Calculated properties

At the vdW-DF2 level, orthorhombic Cs4Ge(P2Se6)2 (Pca21) shows a lattice constant a of 15.021 Å, a lattice constant b of 7.776 Å and a lattice constant c of 25.675 Å. Measurements on it find a = 14.327, b = 7.62, c = 24.63 Å (293 K, diffraction, on the paper's own axes). According to optB88-vdW, FeB-type TiSi has a lattice constant a of 6.562 Å, a lattice constant b of 3.642 Å and a lattice constant c of 5.008 Å. Measurements on it find a = 6.55, b = 3.64, c = 4.99 Å (published cell of synthetic TiSi, on the paper's own axes). At the revTPSS level, tetragonal HgCl (I4/mmm) (remark: without LO-TO splitting) shows a highest zone-center phonon frequency of 266 cm⁻¹. Experiment gives HgCl (I4/mmm) a highest zone-centre phonon of 275 cm⁻¹ (Raman scattering). According to revPBE+D3, defect chalcopyrite HgGa2S4 has a lattice constant a of 5.481 Å and a lattice constant c of 10.199 Å. In experiments on it, a = 5.507, c = 10.23 Å (tetragonal).